Simulation summary

| Crystal | Space group | System | Theory | Remark | Result | expt. |
|---|---|---|---|---|---|---|
| orthorhombic HfK<sub>2</sub>HF<sub>5</sub> | Amm2, #38 | - | PBEsol | - | static permittivity 8 | - |
| hexagonal Ca<sub>3</sub>BSbO<sub>3</sub> | P6<sub>3</sub>/mmc, #194 | point defect Cl<sub>O</sub>, 1/18 substitution | PBEsol | - | largest spin moment on one atom 0.029 μB | - |
| monoclinic In<sub>3</sub>AuSr<sub>2</sub> | Cm, #8 | - | r2SCAN | - | density of states within about 0.4 eV of the Fermi level 0.437 states/eV per atom | - |
| monoclinic Al<sub>2</sub>K<sub>2</sub>O<sub>3</sub>F<sub>2</sub> | C2/m, #12 | point defect S<sub>O</sub> (4-fold site), 1/12 substitution | r2SCAN | - | computed widest gap near the Fermi level 4.530 eV; computed gap between filled and empty levels 4.530 eV | - |
| trigonal magnesium iodide | P3m1, #156 | - | rVV10 | - | volume 35 Å³ per atom | MgI2 (P-3m1): volume = 34.18 Å³/atom (150 K, diffraction) |
| Ag2CdSnSSe3 | Cm | - | PBEsol | doubtful | computed widest gap near the Fermi level 0.222 eV | - |
| hexagonal BiInSc<sub>4</sub>N<sub>2</sub> | P-6m2, #187 | neutral point defect V<sub>Sc</sub> (site 1 of 2), 32-atom supercell, referenced to the pure elements | PBEsol | doubtful | defect formation energy 2.7 eV | - |
| rhombohedral GaNi<sub>2</sub>La | R-3m, #166 | - | LDA | - | density of states within about 0.4 eV of the Fermi level 0.740 states/eV per atom | - |
| monoclinic SnCuAgTe<sub>3</sub> | P2<sub>1</sub>/m, #11 | (0 1 0) surface plane, thickness t = 8.6 Å | r2SCAN | doubtful: it includes the strain energy of another functional's geometry | surface energy 0.3 J/m² | - |
| hexagonal AlNb<sub>4</sub>C<sub>2</sub>As | P-6m2, #187 | - | SG4 | - | density of states within about 0.4 eV of the Fermi level 0.367 states/eV per atom | - |
| orthorhombic AgYSe<sub>2</sub> | P2<sub>1</sub>2<sub>1</sub>2<sub>1</sub>, #19 | (0 0 1) surface plane, thickness t = 6.8 Å | PBEsol | - | electron affinity 4.1 eV | - |
| trigonal PdCo<sub>3</sub>Fe<sub>2</sub> | P3m1, #156 | point defect Ni<sub>Co</sub> (site 3 of 3), 16.7% Ni-doped | PBEsol | - | lattice constant a 2.540 Å; lattice constant c 12.34 Å; mean distance from the doped site to its 12 nearest neighbours 2.544 Å; change in volume per atom -0.136 % | - |
| Ba4PbAt4 | - | (001) film, about 11 Å thick (on the ordered crystal's own axes), with Br for the outermost At | r2SCAN | - | ionization potential 2.8 eV | - |
| ZnSe | Fm-3m | - | r2SCAN+SOC | - | volume 19 Å³ per atom | ZnSe (F-43m): volume = 22.76 Å³/atom (diffraction) |
| cubic GaCu<sub>4</sub>La | F-43m, #216 | point defect Au<sub>Cu</sub>, 1/16 substitution | AM05 | doubtful: it includes the strain energy of another functional's geometry | substitution energy -0.4 eV | - |
| Al4ZrSiO10 | Amm2 | - | HSE06 | - | volume 10 Å³ per atom | - |
| monoclinic NbTiHfTe<sub>6</sub> | Cm, #8 | - | r2SCAN+D3(BJ) | - | volume 29 Å³ per atom | - |
| triclinic Al<sub>10</sub>CuMo | P-1, #2 | neutral point defect V<sub>Al</sub> (next to 9 Al and 3 Cu), 36-atom supercell | r2SCAN | - | mean outward shift of the defect site's first shell of neighbours -0.009 Å; largest shift of a host atom 0.199 Å | - |
| monoclinic AlGa<sub>2</sub>P<sub>3</sub> | Cc, #9 | (0 1 0) surface plane, thickness t = 11.6 Å | HSEsol | - | electron affinity 4.1 eV | - |
| Bi3InSb2Te9 | - | Hf substituting for Sb (site 2 of 2) in a sheet, 1 in 4 | vdW-DF-cx | - | computed widest gap near the Fermi level 0.327 eV; computed gap between filled and empty levels 0.000 eV | - |
| DyCu4In | F-43m | Zn substituting for In, 1 in 4 | HSE06 | - | density of states within about 0.4 eV of the Fermi level 0.232 states/eV per atom; spin polarisation near the Fermi level -5.47 %; net spin moment of the cell 20.24 μB; largest spin moment on one atom 5.038 μB | - |
| Nb4AlSiC2 | P-6m2 | In substituting for Si, 1 in 4 | HSE06 | - | substitution energy 1.3 eV | - |
| CrNbCN | R3m | neutral Cr-on-Nb antisite, 28-atom cell | HSE03 | - | net spin moment of the cell 19.06 μB; largest spin moment on one atom 2.551 μB | - |
| hexagonal cesium magnesium iodide | P6<sub>3</sub>/mmc, #194 | point defect Br<sub>I</sub>, 1/18 substitution | r2SCAN | - | lattice constant a 8.278 Å; lattice constant c 7.010 Å; mean distance from the doped site to its 2 nearest neighbours 2.658 Å; change in volume per atom -1.006 % | - |